* orthorhombic barium disilicide, under biaxial strain of -0.75% in the (010) plane: r²SCAN maximum first-shell bond length around silicon 2.412 Å, ε⊥ (normal to the (010) plane) 0.501 %
* Ag3NO3Se in R3c, +1% axial strain in the [1-100] direction: r²SCAN electron effective mass m* 0.47 m_e
* C26H18Se2 in P-1, P = 4 GPa: HSE06+D3 a-axis lattice constant 9.554 Å, cell length b 9.903 Å, c-axis length 10.02 Å, crystal density 2.006 g/cc, mean NN distance 1.167 Å, shortest center-to-vertex distance in the H coordination polyhedron 1.075 Å; vs lab value: C26H18Se2 (P-1): a = 10.598, b = 11.575, c = 9.947 Å (single crystal, 292.2 K, single-crystal X-ray diffraction, on the paper's own axes)
* Cu3PSe4 in Pmn21, -2% biaxial strain in the (001) plane: GGA-PBEsol elastic strain energy 7.394 meV/atom, average in-plane stress (tensile positive) -2.928 GPa
* NbMo2Se4Te2 in P3m1: r²SCAN+D3(BJ) computed Eg 0.00 eV
* Cd3S2Te in Cm: mTASK computed Eg (direct) 2.059 eV
* Ti8Si2C3N in Cm, +4.5% shear strain between [001] and [010]: TASK density of states within about 0.4 eV of the Fermi energy 0.408 states/eV per atom
* CsRbK2Sr4Bi4 in I4mm, under biaxial strain of -0.8% in the (001) plane: GGA-PBEsol atomic volume 45.7 A^3/atom
* Os4FeGa5 in P4/mmm, under biaxial strain of -1.6% in the (110) plane: GGA-PBEsol total magnetic moment per atom 0.09 μB/atom
* V2C in P-3m1: HSEsol (remark: doubtful) average Fermi velocity 2.864 10⁵ m/s
* CuAlSnSe4 in I-4: EV93 strong-absorption edge at α = 10 × 10⁴ cm⁻¹ 1.678 eV, reflectance at 589 nm 22.87 %, index of refraction at 589 nm 2.650, k (589 nm) 0.649, index of refraction at 193 nm 2.108, k (193 nm) 2.029
* SeO2 (selenium dioxide) in P2_1: r²SCAN+D3(BJ) atomic volume 15.3 A^3/atom; vs lab value: SeO2 (P42/mbc): volume 14.65 Å³/atom (173 K, diffraction)
* alpha-carbon tetrafluoride in C2/c, P = 2 GPa: r²SCAN+D3(BJ) atomic volume 10.9 A^3/atom; vs lab value: CF4 (C2/c) at ambient pressure: volume 13.28 Å³/atom (diffraction)
* NOIF4 in I4cm, P = 1 GPa: PBEsol+D3 electron effective mass m* 2.61 m_e
* AgCd in Pm-3m, +2.25% (001) biaxial strain, out-of-plane dimension fixed: r²SCAN (remark: without LO-TO splitting) highest Γ-point phonon frequency 115 cm^-1
* Sn3P4 in P-43m, under biaxial strain of -0.8% in the (111) plane: r²SCAN strong-absorption edge at α = 10 × 10⁴ cm⁻¹ 1.823 eV, reflectance at 589 nm 41.23 %, index of refraction at 589 nm 4.402, k (589 nm) 0.881, index of refraction at 193 nm 1.285, k (193 nm) 2.580